DFT results

| Crystal | Space group | System | Method | Remark | Highest optical phonon frequency at Γ [cm⁻¹] | measured |
|---|---|---|---|---|---|---|
| Pt3Zn3SnSb | Pmm2 | - | PET-MAD-S 1.6 (machine-learned potential) | doubtful: it relaxed to a cell whose proportions differ from the given one's by over 8%; without LO-TO splitting | 212 | - |
| Ti2NBr | P-6m2 | -1% biaxial strain in the (0001) plane | DFT (PBEsol) | without LO-TO splitting | 456 | - |
| K2PtBr4 | P4/mmm | +1.6% biaxial strain in the (001) plane | DFT (PBE) | without LO-TO splitting | 219 | unstrained K2PtBr4 (P4/mmm): highest zone-centre phonon = 232 cm⁻¹ (powder, far-infrared transmission) |
| InAlPSb | No. 25 | (001)-plane biaxial strain: +2% | PET-OMat-S (machine-learned potential) | without LO-TO splitting | 333 | - |
| Ag2Se | No. 225 | (001)-plane biaxial strain: -2.4% | DFT (PBE) | without LO-TO splitting | 76 | - |
| ScAl3O6 | R3 | - | SevenNet-0 (machine-learned potential) | without LO-TO splitting | 696 | - |
| SnCuO2 | No. 99 | - | PBE+D3(BJ) | without LO-TO splitting | 517 | - |
| ZrGeO4 | P4/nbm | - | MACE-MPA-0+D3(BJ) (machine-learned potential) | without LO-TO splitting | 748 | ZrGeO4 (I41/a): highest zone-centre phonon = 802 cm⁻¹ (powder, Raman spectroscopy) |
| ordered W0.5Mo0.5 | No. 67 | - | MACE-MPA-0 (machine-learned potential) | without LO-TO splitting | 233 | - |
| zinc-blende GaP | F-43m | on the lattice of AlP | r2SCAN meta-GGA | without LO-TO splitting | 353 | unstrained GaP (F-43m): highest zone-centre phonon = 366 cm⁻¹ (300 K, infrared reflectivity) |
| C | - | two-dimensional crystal, both in-plane lattice constants changed by +2.4% | CHGNet 0.3.0 (machine-learned potential) | without LO-TO splitting | 1124 | - |
| InTaO4 | No. 141 | - | DFT (PBEsol) | without LO-TO splitting | 873 | InTaO4 (P2/c): highest zone-centre phonon = 829 cm⁻¹ (powder, Raman scattering) |
| ZrCl4 | No. 13 | -3.6% equibiaxial strain in (001), other strain components zero | PBE+D3(BJ) | without LO-TO splitting | 402 | - |
| 2H-SnS2 | P-3m1 | +0.5% uniaxial strain along [1-100] | PBE+D3(BJ) | without LO-TO splitting | 333 | unstrained SnS2 (P-3m1): highest zone-centre phonon = 339 cm⁻¹ (single crystal, room-temperature far-infrared reflectivity) |
| LuYOsCu | No. 216 | - | DFT (PBEsol) | without LO-TO splitting | 184 | - |
| Mn3PO7 | No. 160 | - | r2SCAN meta-GGA | without LO-TO splitting | 1038 | - |
| Mg2CdZn3O6 | No. 146 | uniaxial [0001] strain of +2.4%, laterally clamped | PET-OMat-S (machine-learned potential) | without LO-TO splitting | 538 | - |
| TiNbN2 | No. 187 | - | PET-OMAD-S (machine-learned potential) | without LO-TO splitting | 684 | - |
| YScGaN3 | No. 156 | - | PET-OMat-S (machine-learned potential) | without LO-TO splitting | 599 | - |
| wurtzite InP | - | - | DFT (PBE) | without LO-TO splitting | 316 | InP (zincblende, F-43m): highest zone-centre phonon = 308.2 cm⁻¹ (4.2 K, quoted from earlier work) |
| ordered PbS0.5Se0.5 | No. 166 | (11-20)-plane biaxial strain: +1% | DFT (PBE) | without LO-TO splitting | 180 | - |
| Sr3ZrSn2O9 | No. 164 | - | SevenNet-0 (machine-learned potential) | without LO-TO splitting | 793 | - |
| cubic SrZrO3 | - | - | DFT (PBE) | without LO-TO splitting | 538 | - |
| ordered Ti0.5Zr0.5C | No. 123 | - | PET-MAD-S 1.6 (machine-learned potential) | without LO-TO splitting | 631 | - |